Within LDA, trigonal MoSeTe (P-3m1) (-1.2% biaxial strain parallel to (0001)) is found to have a V/N of 21.1 Å^3/atom. tetragonal EuNi2Bi2 (P4/nmm) was studied in PBE+U, where its net spin moment equals 0.00 μB/atom. HfSi3C4 (P3m1) (at 3 GPa) was studied in PBE, where its V/N equals 11.7 Å^3/atom. Within LDA, rhombohedral HfTaVC2 (R3m) is found to have an electronic DOS in a window of about ±0.2 eV centered on the Fermi energy of 0.406 states/eV per atom. Within HSE06@PBE, a sheet of NaNbCl6 (-3% biaxial strain in its plane) is found to have a computed Eg of 3.95 eV. A sheet of stannous sulfate (biaxially strained in plane by +1%) was studied in PBE, where its ionization energy equals 7.91 eV. Within GW (G0W0 from PBE), monoclinic LiAgTaNbO6 (C2) is found to have a computed Eg of 4.05 eV. hexagonal TaMoN2 (P6_3/mmc) (+0.75% biaxial strain parallel to (10-10)) was studied in PBE, where its V/N equals 10.7 Å^3/atom. cubic SrRu2HfO6 (Fm-3m) was studied in SevenNet-0 (machine-learned potential), where its V/N equals 12.1 Å^3/atom. Within rSCAN, breithauptite (nickel antimonide) (P6_3/mmc) (+2% biaxial strain parallel to (0001)) is found to have an electronic DOS in a window of about ±0.2 eV centered on the Fermi energy of 0.528 states/eV per atom, a mean Fermi speed of 5.941 10⁵ m/s, an elastic strain energy of 9.231 meV atom⁻¹ and a mean in-plane normal stress in the tension-positive convention of 3.909 GPa. half-Heusler LuPtBi (F-43m) was studied in PBE, where its unit cell dimension a equals 6.680 angstrom, its volumetric mass density equals 12.90 g/cm3 and its mean nearest-neighbour distance equals 2.893 angstrom. Measurements on LuPtBi (F-43m) find a = 6.58 Å (half-Heusler (MgAgAs type), single crystal, X-ray diffraction). rhombohedral Li2CdSnSi2 (R3m) was studied in LDA, where its electronic DOS in a window of about ±0.2 eV centered on the Fermi energy equals 0.172 states/eV per atom. rhombohedral LaScB2S6 (R-3) was studied in r²SCAN, where its effective mass of electrons equals 1.06 m₀. cubic HfGe (F-43m) was studied in HSE06 (remark: doubtful: the step to a band edge, which was taken from another method's bands, may not hold here), where its computed Eg equals 0.72 eV. In experiments on HfGe (Pnma), the band gap is 0 eV (metallic, no gap). 3R-tungsten disulphide (+2% biaxial strain parallel to (10-10)) was studied in rev-vdW-DF2, where its elastic strain energy equals 5.914 meV atom⁻¹ and its mean in-plane normal stress in the tension-positive convention equals 2.641 GPa. Within PBE+D3(BJ), cubic mercury(II) fluoride is found to have a lowest optical-branch frequency at the BZ center (negative for an imaginary mode) of 177.2 cm^-1. Within GW (G0W0 from PBE), trigonal B3AlN4 (P3m1) is found to have a computed Eg of 5.05 eV. cubic perovskite cesium lead trifluoride (under uniaxial strain of -1.5% in the [001] direction) was studied in PET-MAD-S 1.6 (machine-learned potential), where its V/N equals 22.3 Å^3/atom. In experiments on unstrained CsPbF3 (Pm-3m), the volume is 22.12 Å³/atom (diffraction). Within r²SCAN, rhombohedral KBiVO4 (R-3) is found to have a net spin moment of 0.00 μB/atom. Within LDA, rhombohedral In7P2As5 (R3m) (remark: doubtful: it includes the strain energy of another functional's geometry) is found to have a formation energy per atom of -0.20 eV/atom. Within PW91, tetragonal CePtGa3 (I-4m2) (remark: doubtful) is found to have an electronic DOS in a window of about ±0.2 eV centered on the Fermi energy of 1.286 states/eV per atom and a spin polarization near the Fermi level of 59.57 %. C5Ge2Si5 (Pmm2) was studied in PBEsol, where its V/N equals 12.2 Å^3/atom. Within PBEsol, tetragonal InGa4P5 (I-4m2) is found to have a V/N of 21.1 Å^3/atom. rhombohedral Ge3Si (R3m) (+1.2% biaxial strain parallel to (11-20)) was studied in SevenNet-0 (machine-learned potential), where its elastic strain energy equals 1.830 meV atom⁻¹ and its mean in-plane normal stress in the tension-positive convention equals 1.069 GPa. Within PBEsol, monoclinic HZO (Cm) is found to have a computed Eg of 4.52 eV. rhombohedral MgZnO2 (R-3m) (-2.4% biaxial strain parallel to (0001)) was studied in PBEsol, where its lowest optical-branch frequency at the BZ center (negative for an imaginary mode) equals 172.7 cm^-1, its average high-frequency dielectric constant equals 3.957, its n_avg (long-wavelength limit, mean over directions) equals 1.989 and its birefringence Δn (ne − no) equals 0.007. trigonal BaIn2Si2O8 (P-3) was studied in PBEsol, where its formation energy per atom equals -2.42 eV/atom. SrRu2As2 (I4/mmm) (-1% uniaxial strain along [100]) was studied in PBEsol, where its lattice parameter c equals 11.05 angstrom, its volumetric mass density equals 7.675 g/cm3, its mean nearest-neighbour distance equals 2.584 angstrom, its shortest Ru–neighbor distance in the first coordination shell equals 2.402 angstrom, its first-shell Ru bond distance (max.) equals 2.412 angstrom and its mean lateral strain ε_lat equals 0.452 %. In experiments on unstrained SrRu2As2 (ThCr2Si2-type tetragonal, I4/mmm), a = 4.171, c = 11.184 Å (powder XRD). Within rev-vdW-DF2, orthorhombic HfTiGe2 (Amm2) (+1.5% [001]/[100] shear strain) is found to have an electronic DOS in a window of about ±0.2 eV centered on the Fermi energy of 0.449 states/eV per atom, a mean Fermi speed of 4.261 10⁵ m/s, an elastic strain energy of 0.190 meV atom⁻¹ and a shear component of the stress tensor of 0.206 GPa. KLi3H8N4 (I-4) (on the lattice of AgLi3H8N4) was studied in HSE06@PBE, where its computed smallest direct gap equals 4.442 eV. Within LDA, Pb6SSe4Te (P-6m2) (remark: doubtful: it includes the strain energy of another functional's geometry) is found to have a formation energy per atom of -0.33 eV/atom. Within r²SCAN, hexagonal Pt3Pd3GeSi2 (P-62m) is found to have a V/N of 14.8 Å^3/atom.